{"compound": "1T-titanium disulfide", "space_group": "P-3m1, No. 164", "system": "+3.6% shear strain between [1-100] and [11-20]", "method": "vdW-DF-cx", "density of states within about 0.2 eV of the Fermi level [states/eV per atom]": 0.196, "mean Fermi velocity [10⁵ m/s]": 3.225, "energy relative to the unstrained cell [meV/atom]": 4.337, "shear stress [GPa]": 2.126}
{"compound": "TiHf2B6", "space_group": "P6/mmm, No. 191", "method": "DFT-r2SCAN", "elastic constant C33 [GPa]": 465.4, "elastic constant C44 [GPa]": 264.9, "Poisson's ratio (Hill average)": 0.129, "longitudinal speed of sound in a polycrystal [km/s]": 8.102, "transverse speed of sound in a polycrystal [km/s]": 5.289, "elastic Debye temperature [K]": 815.9}
{"compound": "ordered In0.25Ga0.75Te0.75Se0.25", "space_group": "P3m1, No. 156", "system": "-0.75% biaxial strain in the (0001) plane", "method": "PET-OMat-S+D3(BJ) (machine-learned potential)", "volume [Å³ per atom]": 29.4}
{"compound": "BeO", "space_group": "P42/mnm", "experiment": "BeO (wurtzite, P63mc): band gap 10.6 eV", "method": "CAM-B3LYP", "theoretical smallest direct gap [eV]": 12.64}
{"compound": "Zr6CoIn2", "space_group": "P-62m, No. 189", "method": "SevenNet-l3i5 (machine-learned potential)", "lowest optical phonon at the zone centre (negative if imaginary) [cm⁻¹]": 54.05}
{"compound": "W2SiGe", "space_group": "P2/m", "method": "DFT-HSE06", "lowest optical phonon at the zone centre (negative if imaginary) [cm⁻¹]": -123.4}
{"compound": "GaAl3As4", "space_group": "P-3m1", "method": "SevenNet-l3i5 (machine-learned potential)", "remark": "without LO-TO splitting", "highest zone-center phonon frequency [cm⁻¹]": 266}
{"compound": "Hf4RhIn", "space_group": "P4/mmm, No. 123", "method": "DFT-PBEsol", "remark": "without LO-TO splitting", "highest zone-center phonon frequency [cm⁻¹]": 168}
{"compound": "NbWMo4", "space_group": "P3m1, No. 156", "method": "HISS", "volume [Å³ per atom]": 15.7}
{"compound": "Nb3CrRu4", "space_group": "Im-3m, No. 229", "method": "DFT-r2SCAN", "lowest optical phonon at the zone centre (negative if imaginary) [cm⁻¹]": 69.09}
{"compound": "ordered In0.5Al0.5Sb", "space_group": "Cmmm, No. 65", "method": "DFT-r2SCAN", "volume [Å³ per atom]": 26.6}
{"compound": "PbZn5S4Te2", "space_group": "Cm, No. 8", "system": "on the lattice of HgZn5S4Te2", "method": "DD-r2SCANH+SOC", "theoretical smallest direct gap [eV]": 2.337}